Computed values

Cu2GeSeTe2 in Cmc2_1 by BEEF-vdW → electronic DOS in a window of about ±0.4 eV centered on the Fermi energy 0.285 states/eV per atom
GaInS2 in R3m by DFT-PBEsol → density 5.175 g/cm^3, nearest-neighbor distance averaged over all atoms 2.611 Å, lattice constant a 3.573 Å, cell parameter along the c axis 21.65 Å, mean bond length between the Ga site and its 6 nearest neighbours 2.469 Å
V3ZrP2 in I4mm by PET-OMat-S (machine-learned potential) (remark: without LO-TO splitting) → top zone-centre optical mode 415 cm⁻¹
AgYS2 in P2/m by DFT-PBEsol (remark: without LO-TO splitting) → top zone-centre optical mode 316 cm⁻¹
SrYSi in I4/mmm by DFT-PBEsol → V/N 28.9 Å3/atom
Pd5Zr in Cmmm by DFT (LDA) → formation energy from the elements -0.62 eV per atom
Zn2TiSi in P4/mmm by DFT-HSE06 → electronic DOS in a window of about ±0.2 eV centered on the Fermi energy 0.211 states/eV per atom, average v_F 8.305 10⁵ m/s, Voigt–Reuss–Hill shear modulus 81.55 GPa, Young's modulus E in the Hill approximation 200.6 GPa, elastic stiffness constant C11 238.4 GPa, elastic stiffness constant C12 77.87 GPa
Ga3Zr4Hf2O3 in P1 by DFT-PBEsol → V/N 15.4 Å3/atom
LuY3O6 in P3m1 by DFT-r2SCAN → lowest zone-centre optic mode frequency (negative when imaginary) 73.68 cm⁻¹, isotropic average of the lattice thermal conductivity tensor at 300 K 3.625 W/m-K, κ_L (⊥ c, 300 K) 4.003 W/m-K, c-axis component of the lattice thermal conductivity tensor at 300 K 2.871 W/m-K, lattice thermal conductivity (κ_xx + κ_yy + κ_zz)/3 at 300 K with one isotope per element 3.627 W/m-K
In3N2 in C2/m by optB86b-vdW → electronic DOS in a window of about ±0.4 eV centered on the Fermi energy 0.168 states/eV per atom
SnPtTe3S in P3m1, -0.5% uniaxial strain along [11-20] by r²SCAN+rVV10 → electronic DOS in a window of about ±0.2 eV centered on the Fermi energy 0.342 states/eV per atom, energy relative to the unstrained structure 0.105 meV/atom, uniaxial stress σ (positive in tension) -0.304 GPa
AgZn3Ba4Ge4 in I-42m by DFT-r2SCAN → density 5.879 g/cm^3, nearest-neighbor distance averaged over all atoms 2.904 Å, lattice constant a 6.455 Å, cell parameter along the c axis 15.51 Å, mean bond length between the Ag site and its 4 nearest neighbours 2.777 Å
zinc sulfide (ZnS) in R3m, +4.5% biaxial strain in the (0001) plane by PET-OMAD-S (machine-learned potential) → lowest zone-centre optic mode frequency (negative when imaginary) 56.58 cm⁻¹
Sr6ZrSe8 in Fm-3m, on the lattice of Ca6ZrSe8 by revTPSS → calculated direct band gap 1.679 eV
CoRhRu2 in P2/m by DFT-PBEsol → bulk elastic modulus 314 GPa
ordered Hg0.5Zn0.5Se0.5S0.5 in Cc, +2.4% uniaxial strain along [010] by TASK → calculated E_gap 1.32 eV
AlZr3 in Pmmn, on the lattice of Zr3Sn by HSEsol → calculated E_gap 0.00 eV [experiment: unstrained AlZr3 (Pm-3m): band gap 0 eV (a metal, no gap)]
Au3Hf in I4/mmm by DFT-HSE06 → formation energy from the elements -0.43 eV per atom
MgCa2N6C6O6 in R-3 by DFT-PBEsol → V/N 10.0 Å3/atom
AgBa2O2I in R-3m by PBEsol+D3(BJ) → calculated direct band gap 2.615 eV
ordered MgSe0.75Te0.25 in Cm, -0.5% uniaxial strain along [010] by DFT-PBEsol (remark: without LO-TO splitting) → top zone-centre optical mode 305 cm⁻¹
gamma-MoC in P-6m2 by PBEsol+DMFT → largest long-lived d-shell local moment in the paramagnetic state 0.079 μ_B, largest unscreened (instantaneous) d-shell local moment 1.704 μ_B, QP mass enhancement 1.063
IrTa in Pnma by DFT-r2SCAN → V/N 16.2 Å3/atom [experiment: IrTa (Pmma): volume 15.47 Å³/atom (diffraction)]
KCsTe in F-43m by PBEsol+D3 → average electron effective mass 0.27 m₀